Computed values

HSE06@PBE gives Ga5AlP6 (Pm) ((001) biaxial strain, ε = +3%) a computed smallest direct gap of 2.028 eV.
RPBE gives B3AlN4 (P-43m) a computed smallest direct gap of 3.628 eV.
HSE06@PBE predicts that ordered Sn0.25Ge0.75S0.25Se0.75 (Pm) (+1.5% strain applied along the [001] axis) has a computed smallest direct gap of 1.328 eV.
AM05 gives fluorite-type SrCl2 (Fm-3m) a computed smallest direct gap of 5.830 eV. Experiment gives it a band gap of 7.5 eV (Cl K and L2).
PBE0@PBE gives Cs2TeI6 (Fm-3m) (+2% strain applied along the [111] axis) a computed smallest direct gap of 2.844 eV.
PBE0@PBE predicts that Al5InP4As2 (Cm) has a computed smallest direct gap of 3.185 eV.
HSE06 gives monoclinic ZrO2 (P21/c) a computed smallest direct gap of 5.291 eV. Measurements on ZrO2 (P21/c) find a smallest direct gap of 5.3 eV (monoclinic, electron energy loss spectroscopy).
PW91 predicts that ordered BaZr0.5Ti0.5O3 (P4/mmm) (-1% strain applied along the [110] axis) has a computed smallest direct gap of 1.973 eV.
HSE06 predicts that CsTlBr3 (Fm-3m) has a computed smallest direct gap of 1.597 eV.
PBE gives ordered Sn0.5Si0.5O2 (P2) ((100) biaxial strain, ε = +1.6%) a computed smallest direct gap of 2.045 eV.
PBE0@PBE predicts that Sr3Si2As4 (C2/c) has a computed smallest direct gap of 2.219 eV.
WC predicts that Ca2TiSnO6 (Pmm2) has a computed smallest direct gap of 3.016 eV.
PW91 gives Ba3ZrTi2O9 (Pmm2) (at 5 GPa) a computed smallest direct gap of 2.510 eV.
HSE06@PBE predicts that CdLu2S4 thiospinel (at the lattice parameters of MgLu2S4) has a computed smallest direct gap of 2.091 eV. Experiment gives unstrained CdLu2S4 (Fd-3m) a band gap of 2.5 eV (powder, 300 K, optical).
PBE predicts that Al3PAs2 (P3m1) (on the lattice of Ga3PAs2) has a computed smallest direct gap of 1.954 eV.
GW (G₀W₀@PBE) predicts that Mg3PAs (Pmm2) (-3% biaxial strain in the (010) plane) has a computed smallest direct gap of 1.582 eV.
rev-vdW-DF2 gives orthorhombic perovskite BaTiO3 a computed smallest direct gap of 2.676 eV. In the lab, BaTiO3 (P4mm) shows a smallest direct gap of 3.05 eV (298 K, optical absorption).
HSEsol predicts that SnS2 (Fd-3m) (+2% [110] uniaxial strain, lateral dimensions fixed) has a computed smallest direct gap of 2.028 eV. Measurements on unstrained SnS2 (CdI2 type (C6), P-3m1) find a smallest direct gap of 2.88 eV (direct transition, optical absorption).
HSE06@PBE predicts that ordered MoS1.5Se0.5 (Pmm2) ((010) biaxial strain, ε = +3.6%) has a computed smallest direct gap of 1.403 eV.
PBE predicts that Ga2B3P5 (Imm2) (-2.4% strain applied along the [001] axis) has a computed smallest direct gap of 0.603 eV.
HSE06@PBE gives ordered Mg0.25Hg0.5Zn0.25Se (Pmm2) a computed smallest direct gap of 0.982 eV.
SCAN predicts that Cs4PbSnSe6 (Cm) has a computed smallest direct gap of 1.292 eV.
HSEsol gives a sheet of Bi2SbAsSe3Te3 a computed smallest direct gap of 1.325 eV.
HSE06@PBE predicts that ordered W0.75Mo0.25O3 (I4mm) (+1.6% strain applied along the [001] axis) has a computed smallest direct gap of 1.988 eV.
B3LYP gives LiNbO3-type ZnSnO3 (R3c) a computed smallest direct gap of 3.341 eV. As measured, it has a band gap of 3.4 eV.
HSEsol predicts that PbHgTe2 (P3m1) has a computed smallest direct gap of 1.056 eV.
WC predicts that LaNbO4 (P-4m2) has a computed smallest direct gap of 2.029 eV. In the lab, LaNbO4 (C2/c) shows an optical gap of 4.35 eV (from a fit that allows for excitons, at an unstated temperature, by diffuse reflectance, on a powder).
HSE06@PBE gives SnSi2O6 (C222) a computed smallest direct gap of 5.283 eV.
PBE gives a free-standing 2D crystal of SnPtSe4 (+1.2% in-plane uniaxial strain perpendicular to the shortest lattice vector) a computed smallest direct gap of 1.233 eV.
PBE0@PBE predicts that ordered CsTa0.5Nb0.5O3 (Fm-3m) has a computed smallest direct gap of 3.936 eV.
rev-vdW-DF2 gives ordered MoSe0.5Te1.5 (P-6m2) ((0001) biaxial strain, ε = -2%) a computed smallest direct gap of 0.659 eV.
r2SCAN+rVV10 predicts that Ga2B2N3As (Pmm2) has a computed smallest direct gap of 1.392 eV.